CaGe2O5 [P-1], at 12 GPa by rev-vdW-DF2 => calculated energy band gap 3.4 eV
face-centered cubic Ru by DFT (LDA) => calculated energy band gap 0.0 eV [lab value: Ru (P63/mmc): band gap = 0 eV (a metal, no gap)]
Ag8In3 [C2/m], +3.6% shear strain between [100] and [010] by BEEF-vdW => calculated energy band gap 0.0 eV
zirconium telluride ZrTe2 [I-42d] by DFT-PBEsol => calculated energy band gap 0.7 eV
intermetallic AgAuNiSn [P3m1], at 5 gigapascals by HSEsol => calculated energy band gap 0.0 eV
barium tin zirconium oxide Ba2SnZr3O9 [P4/mmm], with the lattice vectors of Pb2SnZr3O9 by LAK => calculated energy band gap 3.8 eV
Mg2MnGa3 [R-3m] by DFT-r2SCAN => calculated energy band gap 0.0 eV
TiMo5Ir2 [P-4m2], +4.5% uniaxial strain along [100] by DFT-HSE06 => calculated energy band gap 0.0 eV
ordered In0.25Al0.75P0.25As0.75 [P3m1] by DFT-HSE06 => calculated energy band gap 1.8 eV
ordered Hf0.5Ti1.5MoGe2 [Amm2] by DFT-r2SCAN => calculated energy band gap 0.0 eV
magnesium manganese hydride MgMnH6 [P312] by DFT-PBEsol (remark: not the ground state; doubtful: the gap is so narrow that the bands may be crossed or inverted) => calculated energy band gap 0.1 eV
Zr6Ge2N [P-31m], +1% biaxial strain parallel to (11-20) by DFT-HSE06 => calculated energy band gap 0.0 eV
lithium niobium nitride Li7Nb12N24 [P-1] by DFT-HSE06 => calculated energy band gap 0.0 eV
sodium praseodymium ruthenium hydride NaPrRuH6 [F-43m] by DFT-HSE06 (remark: doubtful) => calculated energy band gap 3.7 eV
molybdenum chromium germanide MoCr2Ge [Ama2] by DFT-r2SCAN => calculated energy band gap 0.0 eV
TiCo2IrSi5 [P3m1] by rSCAN => calculated energy band gap 0.0 eV
ordered ZnGa0.5Al0.5 [C2/m] by DFT (LDA) => calculated energy band gap 0.0 eV
uranium nickel phosphide UNi2P2 [P4/nmm] by LDA+SOC => calculated energy band gap 0.0 eV
intermetallic Ti3Pd2PtIn3 [P-62m], uniaxially strained by +2.4% along [0001] by HISS => calculated energy band gap 0.0 eV
Li2BaSiO4 [I-42m] by DFT-r2SCAN => calculated energy band gap 5.4 eV
AlSbSe [P21/m] by DFT (LDA) => calculated energy band gap 1.2 eV
D019 V3Sn by DFT-HSE06 => calculated energy band gap 0.0 eV [lab value: V3Sn (Pm-3n): band gap = 0 eV (a metal, no gap)]
scandium indium sulfide Sc2InS [R-3m], uniaxially strained by -3% along [1-100] by DFT-PBEsol => calculated energy band gap 0.0 eV
intermetallic YCr3Ni2 [P6/mmm] by v2-sregTM => calculated energy band gap 0.0 eV